Simulation summary

Within DFT-r2SCAN, Cu2ZnO4 (I41/amd) (no spin) is found to have a V/N of 10.9 A^3/atom.
SrAgBi (P63/mmc) was studied in DFT-PBE, where its V/N equals 30.9 A^3/atom. As measured, it has a volume of 29.10 Å³/atom (diffraction).
KNiF<sub>5</sub> (P2<sub>1</sub>) was studied in DFT-r2SCAN, where its calculated energy gap equals 1.53 eV.
Na<sub>2</sub>Fe<sub>2</sub>F<sub>7</sub> (Imma) was studied in r2SCAN+U, where its volumetric mass density equals 3.37 g cm⁻³ and its energy above the convex hull of competing phases equals 16 meV atom⁻¹.
Within BEEF-vdW, AgCrSe<sub>2</sub> (P6<sub>3</sub>mc) (remark: the magnetic order is undecided) is found to have a net spin moment of 0.75 μ_B/atom. In experiments on AgCrSe2 (hexagonal delafossite-type, polar R3m), the saturation moment per atom is 0.7 μB (single crystal, in a saturating field, pulsed-field magnetization).
K<sub>2</sub>Cu<sub>3</sub>FeS<sub>4</sub> (P4<sub>2</sub>/nnm) was studied in DFT-r2SCAN, where its net spin moment equals 0.00 μ_B/atom.
Within r2SCAN+rVV10, Lu<sub>2</sub>MgS<sub>4</sub> (Fd-3m) is found to have a V/N of 23.2 A^3/atom. In the lab, it shows a volume of 23.44 Å³/atom (diffraction).
MnTiO<sub>4</sub> (I4<sub>1</sub>/a) was studied in DFT-r2SCAN, where its volumetric mass density equals 4.71 g cm⁻³, its energy above the convex hull of competing phases equals 24 meV atom⁻¹ and its E<sub>coh</sub> equals 5.86 eV atom⁻¹.